| Crystal | Symmetry | Case | Method | Remark | Highest optical phonon frequency at Γ [cm-1] | lab value |
|---|---|---|---|---|---|---|
| Mn$_5$HgSe$_2$Te$_4$ | P3m1 | - | PET-OMat-S (machine-learned potential) | without LO-TO splitting | 213 | - |
| NbScSr$_2$O$_6$ | Pmm2 | - | MACE-MPA-0 (machine-learned potential) | without LO-TO splitting | 761 | - |
| TlI | - | 2D sheet | DFT (r2SCAN) | without LO-TO splitting | 88 | - |
| ZnCdO$_2$ | P3m1 | +2% biaxial strain in the (0001) plane, other dimensions held | MACE-MPA-0+D3(BJ) (machine-learned potential) | without LO-TO splitting | 499 | - |
| Ir$_3$Cr | Pm-3m | - | DFT-PBEsol | without LO-TO splitting | 188 | - |
| B2 GaCo | Pm-3m | - | PET-MAD-S 1.6 (machine-learned potential) | without LO-TO splitting | 244 | - |
| half-Heusler LuNiSb | F-43m | +3.6% biaxial strain in the (111) plane, other dimensions held | MACE-MPA-0 (machine-learned potential) | without LO-TO splitting | 167 | - |
| AlIn$_2$P$_2$As | I-4m2 | - | MACE-MPA-0 (machine-learned potential) | without LO-TO splitting | 378 | - |
| NiB | Pm-3m | - | DFT-PBE | without LO-TO splitting | 311 | - |
| CrMo$_2$N$_3$ | R-3 | - | MACE-MPA-0 (machine-learned potential) | without LO-TO splitting | 626 | - |
| Ge$_2$SeTe | P4/mmm | - | PET-MAD-S 1.6 (machine-learned potential) | without LO-TO splitting | 94 | - |
| La2ScTl9 | P-3m1 | - | PET-OMAD-S (machine-learned potential) | without LO-TO splitting | 142 | - |
| SnSSe | P6$_3$mc | - | PBE+D3(BJ) | without LO-TO splitting | 316 | - |
| RuB$_2$ | Pmmn | +1% uniaxial strain along [001] | DFT-PBEsol | without LO-TO splitting | 841 | - |
| InBPSb | Pmm2 | - | DFT-PBE | without LO-TO splitting | 737 | - |
| h-BN | P63/mmc | - | GFN1-xTB (tight binding) | without LO-TO splitting | 1255 | highest zone-centre phonon 1370 cm⁻¹ (hexagonal, Lorentz oscillator parameters from literature infrared data) |
| AlInPSb | Pmm2 | +1.2% uniaxial strain along [001] | PET-OMat-S (machine-learned potential) | without LO-TO splitting | 352 | - |
| GaTe | R3m | - | PBE+D3(BJ) | without LO-TO splitting | 286 | GaTe (monoclinic, C2/m): highest zone-centre phonon 283.8 cm⁻¹ (angle-resolved polarized Raman) |
| Mn$_3$CrNaO$_8$ | P-1 | - | PET-OMat-S (machine-learned potential) | without LO-TO splitting | 595 | - |
| MoWS$_4$ | - | 2D sheet, +1.5% biaxial strain in its plane | Stillinger-Weber (force field) | without LO-TO splitting | 498 | - |
| AlN | Fm-3m | - | PBE+D3 | without LO-TO splitting | 463 | AlN (F-43m): highest zone-centre phonon 646 cm⁻¹ (film, infrared spectroscopic ellipsometry) |
| TiZrN$_2$Br$_2$ | Pmm2 | - | PET-OMAD-S+D3(BJ) (machine-learned potential) | without LO-TO splitting | 682 | - |
| Bi$_2$VMn | P-3m1 | - | SevenNet-0 (machine-learned potential) | without LO-TO splitting | 206 | - |
| In2AlAs2Sb | P3m1 | at 2 GPa | DFT (LDA) | without LO-TO splitting | 322 | - |
| Co$_2$Ir | P-3m1 | - | MACE-MPA-0 (machine-learned potential) | not the ground state; without LO-TO splitting | 236 | - |
| Ni$_8$PtRu$_3$ | C2/m | - | MACE-MPA-0 (machine-learned potential) | without LO-TO splitting | 233 | - |
| TiN | P6$_3$/mmc | - | DFT (r2SCAN) | without LO-TO splitting | 699 | - |
| InBNP | P3m1 | at 4 GPa | PET-OMat-S (machine-learned potential) | without LO-TO splitting | 947 | - |
| Al$_4$YLa$_3$O$_{12}$ | Im-3m | - | DFT-PBEsol | without LO-TO splitting | 763 | - |
| Al$_3$GaAs$_4$ | Cm | +4.5% shear strain between [001] and [010] | DFT (LDA) | without LO-TO splitting | 381 | - |
| Zn$_2$CdMg$_2$Te$_5$ | Imm2 | - | MACE-MPA-0 (machine-learned potential) | without LO-TO splitting | 261 | - |
| Hg$_4$TeSe$_2$S | P-42m | - | PET-OMat-S+D3(BJ) (machine-learned potential) | without LO-TO splitting | 224 | - |